Computed values

Compound & Symmetry & Functional & Remark & Bulk elastic modulus [GPa] & measured \\
\hline
ScYPtGa & Amm2 & PBEsol & - & 90 & - \\
CaIn2Se4 & I422 & PBEsol & - & 34 & - \\
Li4CuNCl2 & Immm & HISS & - & 41 & - \\
Sc2PO & R-3m & MACE-MPA-0 (machine-learned potential) & - & 100 & - \\
CaAg2Ga & R-3m & vdW-DF-cx & doubtful: it relaxed to a cell whose proportions differ from the given one's by over 8% & 31 & - \\
NaTlInNbTe4 & I222 & PET-OMat-S (machine-learned potential) & - & 16 & - \\
NiPtAl2 & Fm-3m & PBEsol & - & 187 & - \\
FeRu3Pt8 & C2/m & SevenNet-l3i5 (machine-learned potential) & not the ground state & 253 & - \\
vanadyl arsenate & P4/nmm & rVV10 & - & 67 & - \\
CoNiCu2 & I-4m2 & EAM (force field) & - & 146 & - \\
Cd2SnSeS3 & Cm & PBEsol & - & 27 & - \\
Ti2RhPdGa2 & P-6m2 & PBEsol & - & 171 & - \\
zinc-blende cadmium telluride & - & AFQMC & - & 46 & bulk modulus 42 GPa (zincblende) \\
MgHfZrAg & P4mm & PET-OMat-S (machine-learned potential) & - & 73 & - \\
MgZrIrTl & F-43m & PET-MAD-S 1.6 (machine-learned potential) & - & 117 & - \\
HfAg & P21/m & PBEsol & doubtful: it relaxed to a cell whose proportions differ from the given one's by over 8% & 122 & - \\
BaCd2AuZn & I4mm & PBEsol & - & 54 & - \\
MgCdZn2Te2Se2 & C2 & PET-OMAD-S (machine-learned potential) & - & 48 & - \\
Mg2Pb3 & R-3m & PET-OMat-S (machine-learned potential) & - & 38 & - \\
TaNbAu & P4/nmm & PET-MAD-S 1.6 (machine-learned potential) & - & 155 & - \\
Ag2HgSiSTe3 & Cm & rev-vdW-DF2 & - & 31 & - \\
CuIn4AlSe8 & P-42m & PET-OMat-S (machine-learned potential) & - & 28 & - \\
Sr2TiAlO6 & Fm-3m & PBEsol & - & 173 & - \\
B20 PdGa & - & PET-OMAD-S (machine-learned potential) & - & 143 & - \\
Ti3ZnB4 & Pmmm & PBEsol & - & 205 & - \\
AgAu5Zn2 & I4/mmm & PBEsol & - & 152 & - \\
Ca2MgO3 & P-3m1 & rigid-ion Morse (force field) & - & 130 & - \\
NiAs-type nickel(II) telluride & P63/mmc & PBEsol & - & 119 & bulk modulus 103 GPa \\
HfGeO4 & I41/amd & PBEsol & - & 213 & HfGeO4 (I41/a): bulk modulus 242 GPa (high-pressure angle-dispersive powder X-ray diffraction) \\
Sr7CaP4 & R3m & HSE06+D3(BJ) & - & 20 & - \\
PtSe2I6 & P-1 & PET-OMat-S+D3(BJ) (machine-learned potential) & - & 16 & - \\
Cd3HgZn2Te5Se & Cm & PET-OMat-S (machine-learned potential) & - & 38 & - \\